DFT results

r2SCAN+rVV10 predicts that AgAuTe2 in P-3m1 has an atomic volume of 24.5 Å³ per atom. DFT-r2SCAN gives Sr5BiNi2O10 in I4/mmm a magnetization M of 0.06 Bohr magnetons per atom. DFT-r2SCAN gives AgIO$_{3}$ in P2$_{1}$2$_{1}$2$_{1}$ a density of 5.96 g/cm³, an energy relative to competing phases of 26 meV atom⁻¹ and an E$_{coh}$ of 2.82 eV per atom. When AgIO3 (orthorhombic, Pca21) is measured, the density is 5.89 g/cm³. r2SCAN+U+rVV10 predicts that crednerite MnCuO$_{2}$ has a density of 5.47 g/cm³ and an energy relative to competing phases of -21 meV atom⁻¹. As measured, MnCuO2 (C2/m) has a density of 5.49 g/cm³ (crednerite, calculated from cell). DFT-PBEsol predicts that LiSmSe2 in R-3m, No. 166 has an E$_{f}$ of -1.68 eV per atom. r2SCAN linear response, Monte Carlo predicts that Tc$_{2}$TiBa$_{3}$O$_{9}$ in Amm2 has an AFM transition temperature T_N from linear-response J$_{ij}$ of 745 K. HSEsol gives AlBS3 in P-1 a computed direct band gap of 3.47 eV, a density of 2.27 g/cm³ and an energy relative to competing phases of 113 meV atom⁻¹. DFT-PBE gives tetragonal Fe$_{2}$B an atomic volume of 9.0 Å³ per atom. Experimentally, Fe2B (I4/mcm) has a volume of 9.24 Å³/atom (diffraction).